First-principles data

HSE06 hybrid DFT predicts that orthorhombic MnFeSi8 (No. 65) (remark: doubtful) has a largest atomic spin magnetic moment of 0.991 Bohr magnetons.
PET-OMat-S (machine-learned potential) predicts that TaTi3Mo4 (Pmmm) has a lowest zone-center optical phonon frequency (negative if imaginary) of 75.50 1/cm.
r2SCAN+rVV10 predicts that SiC (P-6m2) (-2% uniaxial strain along [0001]) has a lattice parameter a of 3.079 Å, a c of 6.691 Å, a calculated density of 2.424 g/cm3, a mean nearest-neighbour distance of 1.778 Å, a shortest bond length from Si to its first coordination sphere of 1.778 Å and a largest Si–ligand distance in the first coordination shell of 1.778 Å. In experiments on unstrained SiC (6H, P63mc), the density is 3.22 g/cm³ (ceramic, hot pressed, 92% 6H with minor other polytypes, minimal porosity).
DFT (PBEsol) gives hexagonal Mo2Se3Te (No. 187) a calculated band gap E_g of 0.42 eV. Experiment gives Mo2Se3Te (alloy, P63/mmc) an optical gap of 1.42 eV (1 layer, photoluminescence peak).